With DFT-r2SCAN, we obtain for orthorhombic InGaO3 (space group Pnma) a density of 7.297 g/cm^3, a ⟨dNN⟩ of 2.018 Å, a unit cell dimension a of 5.361 Å, a b of 7.661 Å, a c-axis lattice parameter of 5.154 Å and a mean bond length between the In site and its 6 nearest neighbours of 2.240 Å.
Calculations on tetragonal ZrOS (space group P4/nmm) (-3.6% biaxial strain in the (110) plane) with DFT-r2SCAN yield a perpendicular strain ε⊥ along the (110) normal of 2.913 %.
With rVV10, we obtain for orthorhombic ordered W0.25Mo0.75Te2 (space group Imm2) (+1.5% uniaxial strain along [001]) a unit cell dimension a of 3.587 Å, a b of 28.36 Å, a c-axis lattice parameter of 6.327 Å, a density of 7.702 g/cm^3, a ⟨dNN⟩ of 2.766 Å and a shortest center-to-vertex distance in the W coordination polyhedron of 2.769 Å.
With SCAN, we obtain for orthorhombic ordered W0.6Mo0.4 (space group Fmmm) (-3% biaxial strain in the (001) plane, other dimensions held) an average DOS within approximately ±0.2 eV of the Fermi level of 0.481 states/eV per atom.
With DFT-PBE, we obtain for Tl2Al2SSe3 (space group P3m1) (-2.4% uniaxial strain along [1-100]) a reciprocal of the direction-averaged inverse hole effective mass of 0.376 mₑ.
Calculations on δ-HAlO2 (space group Pnnm) with PBE+D3(BJ) (remark: without LO-TO splitting) yield a highest optical phonon frequency at Γ of 1597 cm-1. Measurements on HAlO2 (boehmite, orthorhombic, Cmc21) find a highest zone-centre phonon of 3290 cm⁻¹ (powder, 300 K, FTIR).
Calculations on orthorhombic CsTlBrF2 (space group Imm2) with PET-MAD-S 1.6 (machine-learned potential) yield a volume of 27.8 Å^3/atom.
Calculations on trigonal In2BAs3 (space group P3m1) (+1% uniaxial strain along [0001], other dimensions held) with DFT-PBE yield an average DOS within approximately ±0.2 eV of the Fermi level of 0.067 states/eV per atom.